DFT results

Task: estimate the optB88-vdW result for the (101) surface plane of Y<sub>2</sub>Sc<sub>4</sub>Sn<sub>3</sub>O<sub>2</sub> in I4/mmm (12.8 Å film).
Answer: calculated band gap 0.0 eV

Q: What does HSE06 give for the (100) surface plane of perovskite YRuO<sub>3</sub> (8.7 Å film)?
A: The calculated band gap is 1.5 eV.
Experiment gives bulk YRuO3 (Pnma) a band gap of 0.07 eV (temperature dependence of resistivity).

Q: What does HSE06 give for InAl<sub>2</sub>AsSb<sub>2</sub> in Imm2?
A: The calculated band gap is 1.5 eV.

Q: What does HSE06 give for the (100) surface plane of ordered ZnS<sub>0.8</sub>Te<sub>0.2</sub> in I-4 (13.0 Å film)?
A: The calculated band gap is 2.6 eV.